Simulation summary

trigonal K3BaMgSi (P-3m1) by r2SCAN => density ρ 1.53 g/cc, formation energy ΔEcp relative to the most competing phases 116 meV per atom, cohesive energy Ec 1.95 eV/atom, D(EF) 0.73 per eV per atom
cubic LiAg2GaF6 (Fm-3m) by r2SCAN => magnetization M 0.00 μB per atom
3R-zirconium(II) chloride by r²SCAN, of the electrons alone => optical birefringence 1.463, index of refraction (n) 2.946
MoO3-II (P21/m) by r²SCAN+D4 => hole effective mass in the lightest direction 0.92 m_0, energy separation to the next band at the valence band maximum 0.00 eV, avg. intralayer hole eff. mass 1.21 m_0
TlBAs2 (I-42d) by r2SCAN => volume per atom 20.4 Å³ per atom
hexagonal Ba5In5Bi (P-6m2) by r2SCAN => calculated energy gap 0.00 eV
BiInTe2 (R-3m) by HSE06 => density ρ 7.12 g/cc, formation energy ΔEcp relative to the most competing phases 63 meV per atom
monoclinic RbKGe2Cl6 (P21/c) by HSE06 => calculated smallest direct gap 4.52 eV
Ca (P63/mmc) by r²SCAN+rVV10 => volume per atom 42.9 Å³ per atom; vs measured: Ca (Fm-3m): volume = 43.93 Å³/atom (298 K, diffraction)
rhombohedral MgScAlO4 (R3m) by r2SCAN => heat of formation -3.38 eV/atom
monoclinic Ca2Pd2Al (C2/c) by r2SCAN => mean imaginary relative permittivity ε″ due to interband transitions in the 800–2500 nm range 45.1, mean absorption cross section per unit volume of a small sphere in water at wavelengths from 700 to 1350 nm 4.2 μm² per μm³, mean absorption cross section per unit volume of a small sphere in water at wavelengths from 400 to 700 nm 32.4 μm² per μm³
monoclinic La2FePtO6 (C2/m) by r2SCAN => heat of formation -2.41 eV/atom
tetragonal Zr4Ru3Os (I4/mmm) by r2SCAN => magnetization M 0.00 μB per atom
cubic perovskite lead metagermanate by r2SCAN => magnetization M 0.00 μB per atom
hexagonal Ba2Ga2I (P63/mmc) by r²SCAN+rVV10 => density ρ 5.30 g/cc, formation energy ΔEcp relative to the most competing phases -77 meV per atom, cohesive energy Ec 3.48 eV/atom, D(EF) 0.36 per eV per atom
orthorhombic Pb3O2Br2 (Pnma) by r²SCAN+rVV10 => mean effective mass m* of the heavier charge carrier 3.44 m_0
hexagonal CsSe (P63/m) by r2SCAN => minimum plasma energy over polarizations 0.36 eV, planar-surface αs 79 %
SrSn3 (Pm-3m) by r²SCAN, for the best-conducting or the mean polarisation => lowest plasmon energy ħω_p (highest-conductivity or averaged polarization) 13.38 eV
cubic Ra3Ba (Pm-3m) by PBEsol => volume per atom 63.1 Å³ per atom
orthorhombic ScSiB3O8 (P212121) by r2SCAN => density ρ 3.35 g/cc, cohesive energy Ec 6.73 eV/atom
tetragonal V4OsSi3 (P-4m2) by r2SCAN => density ρ 7.80 g/cc, formation energy ΔEcp relative to the most competing phases 121 meV per atom, cohesive energy Ec 5.57 eV/atom, D(EF) 0.92 per eV per atom
tetragonal Th2Pd2S (I4/mmm) by r²SCAN+rVV10 => largest plasma energy ħω_p along any direction 4.28 eV, difference between the maximum and minimum plasma frequencies 3.38 eV
orthorhombic BiMg2O2(PO4) (Pnma) by r2SCAN => magnetization M 0.00 μB per atom
tetragonal Y2CdGe2 (P4/mbm) by r2SCAN => volume per atom 22.4 Å³ per atom
Zn2P2Se6 (R-3) by a learned potential, harmonic, on a structure that the potential relaxed and DFT didn't => lowest Γ-point optical phonon frequency from a machine-learned potential (negative if imaginary) 45 1/cm, maximum phonon frequency at Γ from a machine-learned interatomic potential (no NAC) 505 1/cm, phonon ω_min over cell-doubling q (ML potential, < 0 if imaginary) 24 1/cm, imaginary soft-mode frequency from an ML potential (most negative value, 0 if none) 0 1/cm, MLIP maximum phonon frequency 507 1/cm, first moment of the normalised phonon DOS from a machine-learned potential 185 1/cm
monoclinic KPdSn (P21/m) by r2SCAN => heat of formation -0.44 eV/atom
orthorhombic Rb2CuSb (Cmcm) by HSE06 => heat of formation -0.38 eV/atom
In2S3 (I41/amd) by r²SCAN+rVV10 => frequency of the lowest-lying optical mode 39 1/cm, ω_max(Γ) with LO–TO splitting 372 1/cm
orthorhombic RaPb2F6 (Immm), temperature: 300 by PET-MAD, anharmonic (SCPH), static frequency at 300 K, on a structure that the potential relaxed and DFT didn't => static frequency of the lowest Γ-point optical phonon at 300 K from SCPH with a machine-learned potential 40 1/cm
hexagonal Zr3Ti3MoSb2 (P-62m) by r2SCAN => volume per atom 20.1 Å³ per atom
rhombohedral TlLaTe2 (R-3m) by r²SCAN+rVV10 => density ρ 6.65 g/cc, formation energy ΔEcp relative to the most competing phases -2 meV per atom, cohesive energy Ec 4.22 eV/atom
orthorhombic TbNiCuSi6 (Cmcm) by r2SCAN => heat of formation -0.23 eV/atom